First-principles data

When VTaGe₂Si₂ [#38] is calculated with DFT (PBEsol), the volume per atom is 14.4 Å³/atom.
We ran vdW-DF2 on Mg₂SiO₄ [#164] and found that its volume per atom is 11.0 Å³/atom. In experiments on Mg2SiO4 (Pnma), the volume is 10.37 Å³/atom (295 K, diffraction).